[r²SCAN+rVV10] Sr₂₄MoSi₇O₈ (Pm): bulk modulus B_0 = 50 GPa
[r²SCAN+rVV10] Ba₃Ag₂O₄Br₂ (I4/mmm): bulk modulus B_0 = 65 GPa
[DFT (r2SCAN)] K₃Er₂IrS₆ (C2/m): bulk modulus B_0 = 53 GPa
[DFT (r2SCAN)] MgSe (Cmc2₁): bulk modulus B_0 = 50 GPa; vs observed: MgSe (Fm-3m): bulk modulus 62.8 GPa (powder, energy-dispersive X-ray diffraction under pressure)